| formula | space group | system | experimental value | functional | remark | result |
|---|---|---|---|---|---|---|
| 10H-ZnS | P63mc | - | volume = 19.76 Å³/atom (10-layer polytype, diffraction) | SevenNet-l3i5 (machine-learned potential) | - | atomic volume 20 Å^3/atom |
| Y3ZnIn2Al3 | P-62m | - | - | optPBE-vdW | - | electronic DOS in a window of about ±0.2 eV centered on the Fermi energy 0.442 states/eV per atom |
| CsGaPH | P3m1, No. 156 | - | - | DFT-PBEsol | - | CBM effective mass 0.15 m_e |
| SnCl4 | C2/c, No. 15 | pressurized to 3 GPa | - | r2SCAN+D3(BJ) | - | atomic volume 25 Å^3/atom |
| Ni2Si | Fm-3m, No. 225 | at the lattice parameters of Ir2Si | - | SCAN+rVV10 | - | magnetization M 0.1 Bohr magnetons per atom |
| Rb3Ag3Sb2 | R-3m, No. 166 | - | - | DFT-PBEsol | - | direction-averaged hole mass mh (harmonic mean) 0.648 m_e; shear modulus (VRH average) 9.02 GPa; isotropic Young's modulus in the Voigt–Reuss–Hill (VRH) scheme 23.52 GPa; second-order elastic constant C11 33.55 GPa; second-order elastic constant C12 11.96 GPa |
| ordered Al0.5Ga0.5PTe3Se | P1, No. 1 | - | - | DFT-HSE06 | - | maximum phonon frequency at Γ (simulation cell) 420.6 cm^-1; mixing energy relative to AlPTe3Se and GaPTe3Se in the P1 structure -0.012 meV/atom |
| Cu2CdSiSe4 | Pmn21 | +1% uniaxial strain along [010] | - | DFT-PBEsol | - | lowest Γ-point phonon frequency excluding acoustic modes (imaginary reported as negative) 39.33 cm^-1 |
| BeHgMgSe3 | Imm2, No. 44 | - | - | DFT-PBEsol | - | direction-averaged hole mass mh (harmonic mean) 0.269 m_e |
| Sr2LaFeRu2O9 | P-3m1, No. 164 | - | - | DFT-HSE06 | doubtful: the cell and its end members may not have kept one structure | mixing energy relative to Sr2LaFe3O9 and Sr2LaRu3O9 in the P-3m1 structure -68.62 meV/atom |
| ZnTeO4 | P2/c, No. 13 | - | - | DFT-PBEsol | doubtful: two programs disagree under PBEsol | computed Eg 0.7 eV |
| TiSnO | P3m1, No. 156 | - | - | RPA@r2SCAN | doubtful: it includes the strain energy of another functional's geometry | formation energy from the elements -1.5 eV per atom |
| Re3Ga | Fm-3m, No. 225 | - | - | DFT-PBEsol | doubtful | average electron speed at the Fermi level 3.514 10⁵ m/s |
| HgI | I4/mmm | - | - | r2SCAN+D3(BJ) | - | lowest Γ-point phonon frequency excluding acoustic modes (imaginary reported as negative) 30.70 cm^-1 |
| KAg3ZrSe4 | P-43m, No. 215 | - | - | DFT-r2SCAN | without LO-TO splitting | highest optical phonon frequency at Γ 283 cm^-1 |
| PtNi | R-3m | - | - | EAM (force field) | - | lowest Γ-point phonon frequency excluding acoustic modes (imaginary reported as negative) 109.2 cm^-1 |